Simulation summary

| Formula | Symmetry | System | observed | Functional | Result |
|---|---|---|---|---|---|
| NaAlP$_{2}$ | I$\bar{4}$m2, tetragonal | - | - | DFT (r2SCAN) | magnetization M 0.00 μB per atom |
| ThIr$_{3}$Si$_{2}$ | Imma, orthorhombic | - | - | DFT (r2SCAN) | incompressibility 227 GPa |
| Cs$_{2}$WSe$_{4}$ | Pnma, orthorhombic | - | - | r²SCAN+rVV10 | theoretical density 5.03 g/cm^3; formation energy with respect to competing phases -96 meV atom⁻¹; energy of cohesion 4.01 eV per atom |
| KNa$_{2}$BO$_{3}$ | Pmmn, orthorhombic | - | - | DFT (PBE) | enthalpy of formation -1.96 eV per atom |
| Mg2AlB2 | P-6m2 | - | - | DFT (r2SCAN) | theoretical density 2.41 g/cm^3; formation energy with respect to competing phases 38 meV atom⁻¹; energy of cohesion 3.96 eV per atom; total DOS at the Fermi energy 0.24 per eV per atom |
| β-Cu2P2O7 | C2/m | compare: mixture | volume = 10.91 Å³/atom (diffraction) | DFT (PBE) | DFT-PBE atomic volume 11.80 Å^3/atom; energy of formation calculated with the PBE functional -1.566 eV per atom; max. atomic moment μ$_{max}$ (PBE) 0.60 Bohr magnetons |
| CuS | P$\bar{3}$m1, trigonal | - | - | hybrid DFT (HSE06) | theoretical electronic band gap 0.00 eV |
| CaCr$_{2}$O$_{4}$ | Cmcm, orthorhombic | - | CaCr2O4 (Pmmn): volume = 11.79 Å³/atom (diffraction) | r²SCAN+U | V/N 10.3 Å^3/atom |
| orthorhombic SiP$_{2}$ | Pbam, orthorhombic | - | - | r²SCAN+rVV10 | theoretical density 2.41 g/cm^3; formation energy with respect to competing phases 24 meV atom⁻¹; energy of cohesion 4.12 eV per atom |
| CaFe2As2 | I4/mmm | - | ordered moment = 0.8 μB (for Fe) | DFT (r2SCAN) | largest atomic magnetic moment 2.80 Bohr magnetons; saturation magnetization 0.00 T; absolute DOS spin polarization at E$_{F}$ 0.0 %; energy of the lowest non-ferromagnetic order relative to the ferromagnetic state -140 meV per magnetic atom |
| RbTlSe$_{2}$ | I4/mcm, tetragonal | - | - | r²SCAN+rVV10 | theoretical density 6.10 g/cm^3; formation energy with respect to competing phases -49 meV atom⁻¹; energy of cohesion 2.96 eV per atom |
| tetradymite-type Bi2Te2Se | R-3m | - | density = 8.08 g/cm³ (kawazulite, calculated from X-ray cell) | r²SCAN+D4 | theoretical density 7.48 g/cm^3; formation energy with respect to competing phases -12 meV atom⁻¹ |
| V2TcO6 | C2/m | - | - | DFT (r2SCAN) | enthalpy of formation -2.30 eV per atom |
| SrAu2O4 | I41/a | - | - | hybrid DFT (HSE06) | theoretical electronic band gap 3.28 eV |
| Cd2SeS | Pmc21 | - | - | DFT (r2SCAN) | incompressibility 56 GPa |
| MnB$_{2}$O$_{4}$ | I$\bar{4}$, tetragonal | double counting: following, kelvin: 600 | - | PBEsol+DMFT at 600 K, paramagnetic | theoretical energy gap of the paramagnetic state from dynamical mean-field theory 6.7 eV; max. long-lived local moment m$_{z}$ (DMFT, PM phase) 4.9 Bohr magnetons; largest instantaneous local magnetic moment along one axis from DMFT 4.88 Bohr magnetons |
| Rb$_{2}$MgSiS$_{4}$ | I$\bar{4}$2m, tetragonal | - | - | r²SCAN+rVV10 | enthalpy of formation -1.37 eV per atom |
| TlBa$_{2}$SbTe$_{4}$ | C2/m, monoclinic | - | - | r²SCAN+rVV10 | magnetization M 0.00 μB per atom |
| IrBe | Pm-3m | - | - | DFT (r2SCAN) | incompressibility 271 GPa |
| LaIrBH | P4/nmm, tetragonal | - | - | DFT (r2SCAN) | V/N 15.3 Å^3/atom |
| Na3Fe4O8 | R-3m | - | - | DFT (r2SCAN) | theoretical electronic band gap 0.00 eV |
| Lu$_{4}$Hf$_{3}$O$_{12}$ | P$\bar{1}$, triclinic | - | - | r²SCANh | theoretical electronic band gap 5.97 eV |
| CdCO$_{3}$ | Pnma, orthorhombic | - | CdCO3 (otavite, R-3c): density = 5.024 g/cm³ (from X-ray cell) | DFT (r2SCAN) | theoretical density 4.84 g/cm^3; formation energy with respect to competing phases 34 meV atom⁻¹; energy of cohesion 4.92 eV per atom |
| Ba$_{2}$LaBiO$_{6}$ | R$\bar{3}$, rhombohedral | - | - | hybrid DFT (HSE06) | enthalpy of formation -2.40 eV per atom |